Computed values

1. Ge2Na2Se5 (No. 63): r²SCAN+rVV10 V/N 27 Å³ per atom [experimental value: volume 27.66 Å³/atom (diffraction)]
2. KNb3O7 (No. 119): r²SCAN V/N 12 Å³ per atom
3. CMo2Ti (No. 139): GGA-PBE V/N 14 Å³ per atom
4. AcSbTe (No. 139): rev-vdW-DF2 V/N 34 Å³ per atom
5. Be(SeCN)2 (Fdd2): r²SCAN+rVV10 V/N 23 Å³ per atom
6. BaBi2Mg (No. 139): r²SCAN V/N 35 Å³ per atom
7. BePb2Ti6 (No. 189): r²SCAN V/N 18 Å³ per atom
8. Cl2Lu2N (No. 164): r²SCAN+rVV10 V/N 19 Å³ per atom